Within TASK, orthorhombic plutonium (Fddd) is found to have a calculated band gap Eg of 0.00 eV. Measurements on it find a band gap of 0 eV (γ, orthorhombic, metallic, no gap).
Within HSE06, monoclinic AlGaSSe₂ (Cm) (Cm chemical order, 71% hetero-pairs) is found to have a calculated band gap Eg of 2.85 eV.
Within HSE12s, rhombohedral ScRh₂Ga₄ intermetallic (R3̄m) is found to have a calculated band gap Eg of 0.00 eV.
Within GW (G0W0 from HSE06), Li2PbGeSe4 (I-42m) is found to have a calculated band gap Eg of 2.26 eV.
Within PBEsol, cubic ordered Ba₀.₅Ca₀.₅HfO₃ (Fm3̄m) is found to have a calculated band gap Eg of 3.67 eV.
Within HSE06, trigonal Zn₆S₄SeTe (P3m1) is found to have a calculated band gap Eg of 1.24 eV.
MgZr2ScRu2 (P4/mmm) was studied in r2SCAN, where its calculated band gap Eg equals 0.00 eV.
Within vdW-DF-C09, hexagonal BaBi intermetallic (P6₃/mmc) is found to have a calculated band gap Eg of 0.00 eV.
orthoenstatite-type magnesium metagermanate (-0.75% equibiaxial strain in (001)) was studied in LDA, where its calculated band gap Eg equals 3.09 eV. In experiments on unstrained MgGeO3 (Pbca), the optical gap is 5.68 eV (polycrystal, 295 K, diffuse reflectance).
monoclinic C₂N₄O₄Se₃ (C2/c) was studied in r2SCANh, where its calculated band gap Eg equals 1.81 eV.
Within HSE03, tetragonal carbon disulphide (P4₂/mnm) (pressurized to 1 GPa) is found to have a calculated band gap Eg of 3.43 eV.
Within PBEsol+DMFT, Pt2NiAl4 (R-3m) is found to have a calculated band gap Eg of 0.00 eV.
Within PBEsol, monoclinic MgSnSSe (P2/m) (pressurized to 9 GPa) is found to have a calculated band gap Eg of 0.00 eV.
orthorhombic ordered Ti₀.₇₅Hf₀.₂₅C (Cmmm) was studied in OFR2, where its calculated band gap Eg equals 0.00 eV.
orthorhombic Ag₂MgSiS₄ (Pmn2₁) was studied in PBE0, where its calculated band gap Eg equals 3.54 eV.
triclinic C₄H₁₂I₄N₂ (P1̄) (pressurized to 3 GPa) was studied in HSE06+D3, where its calculated band gap Eg equals 2.65 eV.
tetragonal VIr₄Pd₃ intermetallic (I4/mmm) was studied in HSE06, where its calculated band gap Eg equals 0.00 eV.
Si2Te3 (P-31m) was studied in LAK, where its calculated band gap Eg equals 0.00 eV. In experiments on Si2Te3 (P-31c), the band gap is 2.2 eV.
HfSn4Se10 (P-3m1) (+1.5% biaxial strain in the (0001) plane) was studied in HSE06@PBE, where its calculated band gap Eg equals 1.15 eV.
Within MGGAC, tetragonal sodium uranium oxide Na₄UO₅ (I4/m) (+2.25% axial strain along [001] at fixed cross-section) is found to have a calculated band gap Eg of 2.25 eV.
Within LDA, Cu2CoPbSe4 (I-42m) is found to have a calculated band gap Eg of 0.00 eV.
A two-dimensional (2D) nanosheet of ScSbSe₃ was studied in HSE06, where its calculated band gap Eg equals 1.62 eV.
BeHg3Se2Te2 (Cmm2) was studied in B1WC, where its calculated band gap Eg equals 0.83 eV.
Within HSE06, tetragonal silver mercury gallium telluride AgHg₂GaTe₄ (I4̄2m) (-0.75% equibiaxial strain in (001)) is found to have a calculated band gap Eg of 0.57 eV.